- tetragonal TaTiN (P4/nmm, #129), -0.5% biaxial strain in the (100) plane: GGA-PBE electronic density of states near the Fermi level (within about 0.2 eV) 0.972 states/eV per atom
- tetragonal K₂TaNbO₆ (P4/mmm, #123), +3.6% shear strain between [100] and [001]: GGA-PBEsol (remark: doubtful) electron effective mass 0.39 m_e
- HfTiSe2Te2 (P3m1), -0.5% biaxial strain in the (0001) plane: r²SCAN (remark: doubtful) electronic density of states near the Fermi level (within about 0.2 eV) 0.224 states/eV per atom
- rhombohedral BaTi₂HfO₆ (R32, #155): HSE magnetic moment per atom 0.20 μB per atom
- rhombohedral In₂GaAlO₆ (R3, #146), on the lattice of Sc2GaAlO6: GGA-PBEsol ⟨dNN⟩ 1.930 Å, average distance from the In site to its 6 nearest neighbors 2.159 Å
- trigonal WMoSe₃Te (P3m1, #156), -4.5% uniaxial strain along [1-100]: PBE+D3(BJ) strain energy 25.04 meV/atom, σ_uniaxial (tensile > 0) -8.738 GPa
- Cu2PbO2 (C2/c), -1.5% biaxial strain in the (010) plane: r²SCAN (remark: doubtful) hole conductivity effective mass (directional harmonic mean) 1.332 m_e
- 2H-silicon carbide, started as wurtzite: Vashishta (force field) average volume per atom 10.2 A^3/atom; vs experiment: volume = 10.34 Å³/atom (diffraction)
- cubic PtAu (Pm3̄m, #221): GGA-PBE electronic density of states near the Fermi level (within about 0.2 eV) 0.757 states/eV per atom, mean magnitude of the group velocity on the Fermi surface 4.612 10⁵ m/s, ΔE relative to the CuPt-type structure 91.85 meV/atom
- rhombohedral Bi₂RuFeO₆ (R3, #146), +1.5% uniaxial strain along [0001]: GGA-PBE magnetic moment per atom 0.40 μB per atom
- orthorhombic Si₂CGe (Pmm2, #25): r²SCAN electronic density of states near the Fermi level (within about 0.2 eV) 0.065 states/eV per atom
- tetragonal LiCr₂InF₈ (I422, #97), spins alternating (101) planes: GGA-PBE average volume per atom 12.2 A^3/atom
- cubic sodium tungsten bronze Na₃W₄O₁₂ (Im3̄m, #229): GGA-PBEsol average volume per atom 12.1 A^3/atom
- monoclinic Mg₂HgIn₂Pb (Pm, #6), -3% biaxial strain in the (010) plane: GGA-PBEsol average volume per atom 23.5 A^3/atom
- NbMoV2O8 (Pmmm): GGA-PBE average volume per atom 11.0 A^3/atom
- InTe (Fm-3m): GGA-PBE (remark: without LO-TO splitting) maximum zone-center phonon frequency (no LO-TO splitting) 78 cm⁻¹
- hexagonal indium(III) nitride, -0.75% uniaxial strain along [1-100]: GGA-PBEsol (remark: without LO-TO splitting) maximum zone-center phonon frequency (no LO-TO splitting) 564 cm⁻¹; vs experiment: InN (F-43m): highest zone-centre phonon = 457 cm⁻¹ (film, Raman scattering)
- zinc-blende GaP (F-43m): GW (G0W0 from PBE) calculated Eg^dir 2.644 eV; vs experiment: smallest direct gap = 2.9 eV (extrapolated to 0 K, photoconductivity)
- triclinic FeGe₂Te₂Se (P1, #1): GGA-PBEsol (remark: not the ground state) magnetic moment per atom 0.56 μB per atom
- GaHO2, sheet: GGA-PBE thickness excluding van der Waals radii 0.001 Å, lattice constant a 2.872 Å, unit-cell edge length b 4.964 Å, average distance from the Ga site to its 4 nearest neighbors 1.895 Å
- hcp Ag (P63/mmc), +1.5% biaxial strain in the (0001) plane: GGA-PBEsol lattice constant a 2.914 Å, c lattice constant 4.623 Å, volumetric mass density 10.54 g cm⁻³, ⟨dNN⟩ 2.859 Å, minimum first-shell distance around Ag 2.859 Å, first-shell Ag bond distance (max.) 2.914 Å; vs experiment: unstrained Ag (P63/mmc): a = 2.93, c = 4.79 Å (diffraction); unstrained Ag (phase not stated): density = 10.5 g/cm³ (293 K, cubic)
- monoclinic Cd₃S₂Se (Cm, #8), -2.25% biaxial strain in the (100) plane, other dimensions held: GGA-PBEsol hole conductivity effective mass (directional harmonic mean) 0.267 m_e, strain energy 11.93 meV/atom, mean in-plane stress (negative in compression) -3.113 GPa
- monoclinic Ta₂W₂CN (P2/m, #10): vdW-DF-C09 electronic density of states near the Fermi level (within about 0.2 eV) 0.444 states/eV per atom
- α-lithia, +3.6% biaxial strain in the (001) plane, other dimensions held: r²SCAN+D3(BJ) calculated Eg^dir 5.521 eV